[PET-MAD, harmonic, on a structure that the potential relaxed and DFT didn't] monoclinic Li3(N3)Br2 (C2/m), element: Li: lowest zone-center optical phonon frequency (MLIP, imaginary shown as negative) = 78 cm-1, MLIP highest zone-center phonon frequency without the non-analytical correction = 2211 cm-1, lowest cell-doubling zone-boundary phonon frequency (MLIP, imaginary modes shown as negative) = 49 cm-1, MLIP minimum phonon frequency ω_min (negative if imaginary, otherwise 0) = 0 cm-1, maximum phonon frequency (machine-learning potential) = 2249 cm-1, average vibrational frequency calculated with a machine-learned force field = 353 cm-1
[r2SCAN meta-GGA] tetragonal Y2Pt2Pb (P4/mbm): mean atomic volume = 22.5 Å^3/atom
[r2SCAN meta-GGA] hexagonal YAuO2 (P63/mmc): CBM effective mass = 0.48 m0
[r2SCAN meta-GGA] Ba2ZnTeO6 (Fm-3m): ε(0) = 18.3
[r2SCAN meta-GGA] cubic Sc2IrPd (Fm-3m): mean atomic volume = 17.1 Å^3/atom
[r2SCAN meta-GGA] orthorhombic LiCuCN2 (Pccm): ΔEf = -0.17 eV/atom
[r2SCAN meta-GGA] tetragonal SrSmNiO4 (I4mm): mean atomic volume = 12.4 Å^3/atom
[r2SCAN meta-GGA] tetragonal Ba2PdH4 (I4/mmm): calculated density = 5.52 g/cc, energy relative to competing phases = 105 meV per atom, cohesive energy = 3.03 eV/atom, electronic DOS g(EF) = 0.26 per eV per atom
[DFT (PBEsol)] C15 CaAl2: mean atomic volume = 20.9 Å^3/atom; vs lab value: volume = 21.49 Å³/atom (diffraction)
[DFT (PBEsol)] orthorhombic Dy2Pt4Ga3 (Cmce): full-QHA αV/3 at 300 K (PBEsol) = 12.3 ppm/°C, degree of cancellation of the positive part of the thermal expansion by negative-γ phonon modes at 300 K with the PBEsol functional = 0.0 %
[r2SCAN, harmonic] 3R-LaCuO2: min. optical phonon freq. at Γ (DFT-r2SCAN, neg. if imag.) = 115 cm-1, ω_max(Γ) (r2SCAN, no LO-TO splitting) = 651 cm-1, r2SCAN frequency of the softest cell-doubling mode (imaginary shown as negative) = 22 cm-1, r²SCAN minimum phonon frequency (negative if imaginary, otherwise set to 0) = 0 cm-1, highest frequency in the r²SCAN phonon dispersion = 709 cm-1, r²SCAN mean phonon frequency = 268 cm-1; vs lab value: highest zone-centre phonon = 652 cm⁻¹ (3-layer polytype, powder, Raman)
[r2SCAN meta-GGA] orthorhombic SrMg2Ge2O7 (Cmcm): net spin moment = 0.00 μ_B/atom
[r2SCAN meta-GGA] rhombohedral SrZnSn2O6 (R3): net spin moment = 0.00 μ_B/atom
[HSE06 hybrid DFT] AcCrS3 (R-3c): calculated direct band gap = 1.53 eV
[r2SCAN meta-GGA] tetragonal RhPb2 (I4/mmm): mean atomic volume = 23.9 Å^3/atom; vs lab value: RhPb2 (I4/mcm): volume = 21.64 Å³/atom (diffraction)
[r2SCAN meta-GGA] tetragonal Li2BePCl (P4/nmm): mean atomic volume = 14.6 Å^3/atom
[r2SCAN meta-GGA] tetragonal CdPdF4 (I4/mcm): calculated Eg = 1.41 eV
[r2SCAN+rVV10] Tl2ZnTe2 (Ibam) (remark: without LO-TO splitting): top zone-centre optical mode = 183 cm-1
[r2SCAN+U] rhombohedral NiCoMn2O6 (R3): ΔEf = -1.67 eV/atom
[r2SCAN meta-GGA] Li5BiO5 (C2/m): ΔEf = -1.77 eV/atom
[r2SCAN meta-GGA] tetragonal NaAlSiS4 (I-4): ΔEf = -1.14 eV/atom
[r2SCAN+D4, averaged at 300 K] rhombohedral Ga4GeSiS4 (R3m): mean hole effective mass mh* = 0.40 m0
[r2SCAN+U] orthorhombic cobalt oxyhydroxide (Pnnm): ω_max(Γ) without LO-TO splitting = 1582 cm-1
[r2SCAN+rVV10] SrNb2WSe6 (P-6): mean atomic volume = 24.0 Å^3/atom